DFT results

SbTaO$_4$ (space group No. 65) by PBEsol → frequency of the lowest Γ-point optical mode (negative values denote imaginary frequencies) -191.7 cm^-1
LaCrAsS (space group No. 129) by PET-OMat-S (machine-learned potential) → frequency of the lowest Γ-point optical mode (negative values denote imaginary frequencies) 38.58 cm^-1
HfRuTi$_2$O$_8$ (space group No. 12) by MACE-MPA-0 (machine-learned potential) → frequency of the lowest Γ-point optical mode (negative values denote imaginary frequencies) -134.3 cm^-1
SnSi$_2$Ge$_3$ (space group No. 156), +0.5% [0001] uniaxial strain by GFN1-xTB (tight binding) → frequency of the lowest Γ-point optical mode (negative values denote imaginary frequencies) 38.66 cm^-1
ErNbO4 (space group Cmmm) by MACE-MPA-0 (machine-learned potential) → frequency of the lowest Γ-point optical mode (negative values denote imaginary frequencies) -202.9 cm^-1
YAlO$_3$ (space group No. 156) by PBEsol → frequency of the lowest Γ-point optical mode (negative values denote imaginary frequencies) 139.5 cm^-1
NiCu$_2$Al (space group No. 166) by EAM (force field) → frequency of the lowest Γ-point optical mode (negative values denote imaginary frequencies) 67.76 cm^-1
zincblende GaN (space group No. 216), +2.4% [001] uniaxial strain by PET-OMAD-S (machine-learned potential) → frequency of the lowest Γ-point optical mode (negative values denote imaginary frequencies) 520.7 cm^-1
MgCdPI (space group No. 156), -1% biaxial strain parallel to (0001) by LDA → frequency of the lowest Γ-point optical mode (negative values denote imaginary frequencies) 30.51 cm^-1
hexagonal CdTe by Stillinger-Weber (force field) → frequency of the lowest Γ-point optical mode (negative values denote imaginary frequencies) 53.36 cm^-1
MoAsBr (space group No. 160), 1 GPa by PET-MAD-S 1.6+D3(BJ) (machine-learned potential) → frequency of the lowest Γ-point optical mode (negative values denote imaginary frequencies) 145.8 cm^-1
orthorhombic RuB$_2$, -2.4% [100] uniaxial strain by r2SCAN → frequency of the lowest Γ-point optical mode (negative values denote imaginary frequencies) 145.3 cm^-1
ordered Sn$_{0.5}$Si$_{0.5}$O$_2$ (space group No. 20) by MACE-MPA-0 (machine-learned potential) → frequency of the lowest Γ-point optical mode (negative values denote imaginary frequencies) 52.50 cm^-1
Fe$_2$PI (space group No. 187) by PET-OMat-S (machine-learned potential) → frequency of the lowest Γ-point optical mode (negative values denote imaginary frequencies) 77.09 cm^-1
tetragonal WSi2 (space group I4/mmm) by PET-MAD-S 1.6 (machine-learned potential) → frequency of the lowest Γ-point optical mode (negative values denote imaginary frequencies) 274.0 cm^-1
ordered Ru$_2$Ge$_{0.5}$Sn$_{0.5}$ (space group No. 187) by MACE-MPA-0 (machine-learned potential) → frequency of the lowest Γ-point optical mode (negative values denote imaginary frequencies) -97.64 cm^-1
rocksalt SnSb (space group No. 225), -1% [001] uniaxial strain by MACE-MPA-0 (machine-learned potential) → frequency of the lowest Γ-point optical mode (negative values denote imaginary frequencies) 50.42 cm^-1
WO$_3$ (space group No. 221) by PBEsol (remark: doubtful) → frequency of the lowest Γ-point optical mode (negative values denote imaginary frequencies) -293.2 cm^-1
Pb$_2$AlTaO$_6$ (space group No. 225) by PBE → frequency of the lowest Γ-point optical mode (negative values denote imaginary frequencies) 24.94 cm^-1
AgCu$_3$Al (space group No. 160) by PET-OMat-S (machine-learned potential) → frequency of the lowest Γ-point optical mode (negative values denote imaginary frequencies) 57.37 cm^-1
hexagonal diamond Si, -1% [1$\bar{1}$00] uniaxial strain by modified Tersoff (force field) → frequency of the lowest Γ-point optical mode (negative values denote imaginary frequencies) 196.1 cm^-1
CuAu-I ordered In$_{0.5}$Ga$_{0.5}$As by LDA → frequency of the lowest Γ-point optical mode (negative values denote imaginary frequencies) 59.26 cm^-1
CaMg$_2$PBi (space group No. 156), under biaxial strain of +3.6% in the (11$\bar{2}$0) plane, other dimensions fixed by PBEsol → frequency of the lowest Γ-point optical mode (negative values denote imaginary frequencies) 93.13 cm^-1
TiSi$_2$C$_3$ (space group No. 119) by r2SCAN → frequency of the lowest Γ-point optical mode (negative values denote imaginary frequencies) 225.2 cm^-1
PdTe$_2$, two-dimensional (2D) nanosheet, biaxially strained in plane by -1% by r2SCAN → frequency of the lowest Γ-point optical mode (negative values denote imaginary frequencies) 65.32 cm^-1
Sn$_2$CGe (space group No. 156) by PBE → frequency of the lowest Γ-point optical mode (negative values denote imaginary frequencies) -27.68 cm^-1
K$_2$TaNbO$_6$ (space group No. 123) by LDA (remark: doubtful) → frequency of the lowest Γ-point optical mode (negative values denote imaginary frequencies) -133.7 cm^-1
matlockite-type BaFBr (space group No. 129), +2.4% [110] uniaxial strain by PBEsol → frequency of the lowest Γ-point optical mode (negative values denote imaginary frequencies) 72.74 cm^-1, mean electronic dielectric constant ε$_∞$ 3.361, static refractive index n(0) averaged over directions 1.833 [measured: unstrained BaFBr (P4/nmm): refractive index 1.724 (powder, at 589 nm, along c, grain immersion in white light)]
marcasite-type OsAs$_2$, +1.5% biaxial strain parallel to (010) by MACE-MPA-0 (machine-learned potential) → frequency of the lowest Γ-point optical mode (negative values denote imaginary frequencies) 113.2 cm^-1
Ag2S (space group Cmcm) by PBEsol → frequency of the lowest Γ-point optical mode (negative values denote imaginary frequencies) 27.83 cm^-1
ZrGeSiN4 (space group Pm) by MACE-MPA-0 (machine-learned potential) → frequency of the lowest Γ-point optical mode (negative values denote imaginary frequencies) 65.08 cm^-1
InGa$_3$Se$_2$S$_2$ (space group No. 156), -1.5% [1$\bar{1}$00] uniaxial strain by PBE+D3(BJ) → frequency of the lowest Γ-point optical mode (negative values denote imaginary frequencies) 19.35 cm^-1